Experimentally, BeAu (P213) has a volume of 12.71 Å³/atom (diffraction).
Q: What does GGA-PBE give for BeAu [Pm-3m]?
A: The mean atomic volume is 13.0 Å^3/atom.